Calculated properties

rhombohedral thallium arsenic selenide (Tl$_{3}$AsSe$_{3}$) in R3m, No. 160 | optB88-vdW | volume: 29.9 Å³/atom; vs experiment: volume 28.50 Å³/atom (diffraction)
NaCl-type ytterbium phosphide | r2SCAN meta-GGA | formation energy: -1.44 eV/atom
tetragonal strontium tungstate | vdW-DF-cx (remark: without LO-TO splitting) | highest zone-center phonon frequency: 913 cm-1; vs experiment: highest zone-centre phonon 921 cm⁻¹ (room-temperature Raman scattering)
Th3P4-type Nd$_{3}$Te$_{4}$ | HSE06, corrected for spin-orbit coupling | formation energy: -1.66 eV/atom
brucite magnesium hydroxide | DFT (PBEsol) | calculated least direct gap: 4.38 eV
SrMg3SiN4 in I41/a | RPBE | lattice constant a: 11.722 Å | lattice constant c: 13.752 Å; vs experiment: a = 11.495, c = 13.512 Å (293 K, diffraction)
covellite CuS in P63/mmc | OFR2 (remark: without LO-TO splitting) | highest zone-center phonon frequency: 435 cm-1; vs experiment: CuS (hexagonal, P63/mmc): highest zone-centre phonon 474 cm⁻¹ (film, Raman spectroscopy)
SbO2 in Pna21 | vdW-DF2 | formation energy: -1.43 eV/atom; vs experiment: formation enthalpy -907.5 kJ/mol for Sb2O4 (cervantite, 298.15 K)